Computed values

According to PBEsol, Ti substituting for Al in ScAl2Ga3As6 [P31m] (1 in 6) (remark: doubtful: the moment doesn't fit the electron count, so bands are partly filled on this k-mesh) has a total magnetization of the cell of 0.750 μB and a largest atomic spin magnetic moment of 0.389 μB.
According to vdW-DF-cx, monoclinic zinc tungsten oxide (ZnWO₄) [C2/c] has a calculated E_gap of 3.06 eV.
At the PBEsol level, the (101̄0) surface of rhombohedral lead antimonide (Pb₅Sb) [R32] (6.9 Å thick film) shows a work function Φ of 3.67 eV.
At the r2SCAN level, the (11-20) surface of CuCrSe2 [R3m] (3.6 Å film) (remark: doubtful: it includes the strain energy of another functional's geometry) shows a surface energy γ of 0.47 J/m².
At the r2SCAN level, Pb replacing Al (4-fold site) in orthorhombic intermetallic CsAl₃ [F222] (sublattice concentration 1/18) shows a unit cell dimension a of 9.258 Å, a lattice parameter b of 9.307 Å, a lattice parameter c of 15.89 Å, an avg. dopant–NN distance (4 neighbors) of 2.808 Å and a relative variation of the volume per atom of 1.854 %.
According to PBE, rhombohedral ordered Cd₀.₅Zn₀.₅Se(112̄0) [R3m] (16.8 Å thick film) has a mean nearest-neighbour (NN) spacing of 2.510 Å, a separation of the film's two opposite outermost atomic planes of 15.46 Å and a minimum distance between any two atoms of 2.422 Å.
According to r²SCAN+D3(BJ), Ge2SeS3 [Cm] has a calculated E_gap of 1.65 eV.
According to r2SCAN, a neutral Te vacancy (next to 3 P) in a sheet of AsPTe3 (30-atom cell, from the pure elements) (remark: doubtful: it includes the strain energy of another functional's geometry) has a ΔEf of 1.65 eV.
At the PBE level, HfTaAlC [P-3m1] shows a unit cell dimension a of 3.186 Å and a lattice parameter c of 14.15 Å.
According to r2SCAN, the (110) surface of bcc Fe [Im-3m] (9.9 Å film) has a net magnetic moment μ of 2.74 μ_B/atom.
According to HSE06, As replacing Si (site 5 of 9) in trigonal ordered Ge₀.₂₅Si₀.₇₅ [P3m1] (sublattice concentration 1/27) has a calculated largest energy gap near the Fermi level of 0.702 eV, a calculated HOMO-LUMO gap of 0.000 eV and a largest atomic spin magnetic moment of 0.031 μB.
At the EAM (force field) level, hexagonal intermetallic TiAl(112̄0) [P6̄m2] (7.2 Å thick film) shows a surface energy γ of 1.26 J/m².
According to PBE, a neutral As interstitial in Al4PAs2Sb [Pm] (32-atom cell, from the pure elements) has a ΔEf of 2.54 eV.
At the r2SCAN level, a neutral Nb vacancy in hexagonal niobium tungsten selenide (NbWSe₄) [P6̄m2] (54-atom simulation cell) shows an electronic density of states near the Fermi level (within about 0.4 eV) of 0.318 states/eV per atom.
At the r2SCAN level, the (100) surface of Y2O2Te [I4/mmm] (5.8 Å film) shows a calculated E_gap of 0.00 eV.
According to PBEsol, monoclinic ordered In₀.₂₅Ga₀.₅Al₀.₂₅P(010) [Cm] (5.9 Å thick film) has a surface energy γ of 0.79 J/m².
According to HSE06, orthorhombic potassium tin oxide (K₂SnO₃) [Pnma] has a calculated largest energy gap near the Fermi level of 3.887 eV and a calculated HOMO-LUMO gap of 3.887 eV.
According to LDA, monoclinic Ge₂BiSbTe₅(010) [Cm] (12.1 Å thick film) has an EA of 4.26 eV.
According to PBEsol, a neutral N vacancy (site 1 of 2) in beta-Nb₂N (27-atom simulation cell) has an average outward breathing displacement of the defect's nearest neighbours of 0.015 Å and a largest displacement of a host atom of 0.019 Å.
At the PBEsol level, rhombohedral platinum nickel telluride (PtNiTe₂) [R3m] (remark: doubtful) shows a formation enthalpy of -0.18 eV per atom.
According to PBE, Ga2LuAlO6 [R3] has a mean atomic volume of 10.8 Å^3/atom.
At the PET-OMat-S (machine-learned potential) level, a neutral Ir vacancy (site 2 of 2) in a sheet of bismuth iridium niobium sulfide (BiIr₂NbS₈) (relative to the pure elements, supercell of 36 atoms) shows a ΔEf of 3.49 eV.
At the optB86b-vdW level, Ge-IV(110) (d_slab = 9.8 Å, hydrogen termination) shows an EA of 4.36 eV.
At the LDA level, the (110) surface of InN [F-43m] (10.6 Å film) shows a surface energy γ of 1.64 J/m².
According to PBEsol, a neutral S vacancy (site 6 of 6) in trigonal cadmium zinc sulfide (CdZn₅S₆) [P3m1] (36-atom simulation cell) has a calculated largest energy gap near the Fermi level of 1.577 eV and a calculated HOMO-LUMO gap of 1.577 eV.
At the TPSS level, cubic intermetallic V₆IrCo [Pm3̄] shows an electronic density of states near the Fermi level (within about 0.4 eV) of 0.907 states/eV per atom.
At the PBEsol level, tetragonal intermetallic Ru₂Al₃(001) [I4/mmm] (7.1 Å thick film) (remark: doubtful) shows an electronic density of states near the Fermi level (within about 0.2 eV) of 0.218 states/eV per atom.
At the GFN1-xTB (tight binding) level, monoclinic ordered In₀.₇₅Al₀.₁₂₅Ga₀.₁₂₅P [Pm] shows a shear modulus (VRH average) of 27.61 GPa, a Young's modulus E in the Hill approximation of 73.08 GPa, a highest Γ-point phonon frequency of the simulation cell of 378.2 cm^-1, an E_mix (ref. In₃AlP₄ and In₃GaP₄, both R3m) of -6.356 meV/atom, a Poisson's ratio (Hill) of 0.323 and a Vickers hardness HV from an empirical formula of 4.169 GPa.
At the rev-vdW-DF2 level, a sheet of alpha-GeSe [Pnma] (1 layer) shows an E_vac − E_VBM of 4.68 eV. Measurements on GeSe (orthorhombic (GeS-type, Pnma)) find an ionisation energy of 5.47 eV (photoemission).
According to PBE, monoclinic ordered PtGe₀.₅Si₀.₅(010) [P2₁/m] (5.5 Å thick film) has a surface energy γ of 1.23 J/m².
At the PET-OMat-S+D3(BJ) (machine-learned potential) level, the (11-20) surface of Zn2SeTe [R3m] (4.1 Å film) shows a surface energy γ of 0.39 J/m².
According to PBEsol, a neutral Zr vacancy in tetragonal zirconium titanium nitride (ZrTi₂N₃) [I4/mmm] (30-atom simulation cell) has an average outward breathing displacement of the defect's nearest neighbours of 0.065 Å and a largest displacement of a host atom of 0.130 Å.